First-principles data

| Compound | Symmetry | Case | Functional | Result | experiment |
|---|---|---|---|---|---|
| zinc blende InSb | - | - | vdW-DF2 | volume per atom 41 Å^3/atom | volume 34.12 Å³/atom (diffraction) |
| tetragonal InH₂F | P4/mmm | - | HSE06 | calculated band gap 0.0 eV | - |
| tetragonal NaLaTi₂O₆ | P4/mmm | uniaxial [110] strain of +1.6% | PBEsol | mean transverse normal strain -0.411 % | - |
| orthorhombic ZrTeO₄F₂ | Pmmm | - | PBE | theoretical density 4.042 g/cc; average nearest-neighbor distance 1.956 Å; lattice constant a 3.931 Å; b 4.233 Å; lattice parameter c 7.921 Å; Te-site bond length averaged over the 6 nearest neighbours 1.974 Å | - |
| hexagonal MoReSe₄ | P6̄m2 | - | rVV10 | volume per atom 21 Å^3/atom | - |
| hexagonal Ti₂SiGe | P6̄m2 | biaxially strained by -2.4% in the (0001) plane, cell otherwise fixed | LDA | average band velocity magnitude at EF 2.983 10⁵ m/s; energy relative to the unstrained structure 14.86 meV/atom; average in-plane stress (tensile positive) -6.114 GPa | - |
| marcasite-type RuSb₂ | - | biaxial ε∥ = -1%, (001) plane | PBEsol | energy relative to the unstrained structure 4.656 meV/atom; average in-plane stress (tensile positive) -3.563 GPa | - |
| trigonal Ga₂NP | P3m1 | biaxial ε∥ = +3%, (0001) plane | PBE | calculated band gap 0.0 eV | - |
| orthorhombic Ru₂Ga | Cmmm | - | PBEsol | density of states N(E) averaged over approximately EF ± 0.4 eV 1.002 states/eV per atom | - |
| cubic ScPb₂BiO₆ | Fm3̄m | - | HSE06 | calculated direct gap Eg,dir 3.244 eV | - |
| hexagonal In₇Bi | P6̄m2 | - | PET-MAD-S 1.6 (machine-learned potential) | ΔEf 0.0 eV/atom | - |
| tetragonal Cs₂PbGeI₆ | P4/mmm | - | HSE06 | calculated direct gap Eg,dir 1.457 eV | - |